formula	space group	case	theory	remark	result	experimental value
GaAs	P42/mnm	-	GFN1-xTB (tight binding)	-	Γ-point frequency of the computational cell's topmost phonon branch 227.9 cm-1	-
Al2Ga4P3As3	P-4m2	+4.5% uniaxial strain parallel to [100]	DD-RSH-CAM	-	calculated smallest direct gap 1.665 eV	-
ZnMg5S3Se3	R3	-	TASK	-	m_h* (harmonic average over directions) 0.826 mₑ	-
ZnAu4Hf	Cmmm	-	PBEsol+SOC	-	DOS within ~0.2 eV of E_F 0.362 states/eV per atom	-
In4TeSe2S	Cm	-	r²SCAN+rVV10	-	calculated electronic band gap 0.82 eV	-
CuRuHf2	Fm-3m	+0.8% uniaxial strain parallel to [110]	PBEsol	-	cell volume per atom 16.6 Å^3/atom	-
RhAgCs2H6	P-3m1	-	r²SCAN	-	ΔE_f -0.31 eV per atom	-
GaMg3La4	R-3m	-	r²SCAN+SOC	-	calculated electronic band gap 0.00 eV	-
TiRuSi	I4mm	-	PBEsol	-	DOS within ~0.2 eV of E_F 0.725 states/eV per atom; average Fermi velocity 2.461 10⁵ m/s; ħω_p (directional average) 3.172 eV; in-plane Drude plasma frequency 3.002 eV; c-axis unscreened plasma energy 3.489 eV; direction-averaged ρλ 16.17 10⁻¹⁶ Ω m²	-
BaO	P63/m	-	rigid-ion Morse (force field)	-	ΔE relative to P63/mmc 338.9 meV atom⁻¹	-
NaGeP	P3m1	-	MS2	-	cell volume per atom 21.6 Å^3/atom	-
Al2InP2As	I-4m2	using the GaAl2P2As cell parameters	PBEsol	without LO-TO splitting	highest-frequency Γ mode without LO–TO splitting 461 cm-1	-
VRh	P2/m	+2% biaxial strain in the (001) plane	HSE06	-	DOS within ~0.2 eV of E_F 0.382 states/eV per atom; energy relative to the unstrained structure 12.18 meV atom⁻¹; ⟨σ_∥⟩ (tension positive) 7.056 GPa	-
NbVC2	Pmm2	-	LDA (VWN)	-	DOS within ~0.2 eV of E_F 0.988 states/eV per atom; average Fermi velocity 2.557 10⁵ m/s	-
zircon-type VLuO4	I41/amd	-1% uniaxial strain parallel to [110]	HSE06	-	calculated electronic band gap 4.48 eV	unstrained VLuO4 (I41/amd): band gap 3.79 eV (normal-incidence reflectance maximum)
TiHfCSb	P-6m2	using the HfZrCSb cell parameters	r²SCAN	-	average nearest-neighbor distance 2.474 Å; mean Ti-site bond distance (CN = 3) 2.266 Å	-